When V2WO6 (P42/mnm) is measured, the ordered moment is 0.9 μB (for V, neutron powder diffraction). r²SCAN+U gives V₂WO₆ (P4₂/mnm) a largest local moment of 1.51 Bohr magnetons, a magnetization of 0.00 T and an energy advantage of parallel spin alignment over the best alternative arrangement of -20 meV per magnetic atom.
r²SCAN+rVV10 predicts that CoO2 (P-31m) has a total magnetic moment per atom of 0.33 μ_B/atom.